{"compound": "zinc-blende MgSe", "space_group": "F-43m", "system": "+3% biaxial strain in the (001) plane", "experiment": "unstrained MgSe (zinc blende, F-43m): band gap = 4.05 eV (300 K)", "method": "r²SCAN+D3(BJ)", "calculated smallest direct gap [eV]": 3.205}
{"compound": "Mg6SSe5", "space_group": "C2/m", "method": "r²SCANh", "calculated smallest direct gap [eV]": 3.241}
{"compound": "ordered In0.2Al0.8P", "space_group": "I-4", "method": "r²SCAN0", "calculated smallest direct gap [eV]": 3.668}
{"compound": "CaHfV2O8", "space_group": "I-4m2", "method": "DD-r²SCANH+SOC", "calculated smallest direct gap [eV]": 4.976}
{"compound": "GeSi3", "space_group": "P-4m2", "method": "DFT-HSE06", "calculated smallest direct gap [eV]": 1.230}
{"compound": "Na2H2S", "space_group": "C2/c", "method": "GW (G0W0 from r²SCAN)", "calculated smallest direct gap [eV]": 6.036}
{"compound": "Ga3P2Sb", "space_group": "P3m1", "experiment": "Ga3P2Sb (alloy, F-43m): band gap = 1.7 eV (film, spectroscopic ellipsometry)", "method": "DFT-r2SCAN", "remark": "doubtful: the gap is so narrow that the bands may be crossed or inverted", "calculated smallest direct gap [eV]": 0.144}
{"compound": "Sn5S2SeTe2", "space_group": "C2/m", "method": "B3LYP+SOC", "calculated smallest direct gap [eV]": 0.469}
{"compound": "NaYOsH6", "space_group": "F-43m", "system": "at 8 GPa", "method": "HISS", "calculated smallest direct gap [eV]": 4.954}
{"compound": "RbKAuAs", "space_group": "Ama2", "method": "optB88-vdW", "calculated smallest direct gap [eV]": 1.072}
{"compound": "Cs2RbIrO6", "space_group": "Fm-3m", "method": "rSCAN", "calculated smallest direct gap [eV]": 0.750}
{"compound": "zirconium silicate", "space_group": "I4_1/amd", "system": "+4.5% biaxial strain parallel to (110), zero out-of-plane strain", "method": "DFT-HSE06", "calculated smallest direct gap [eV]": 6.109}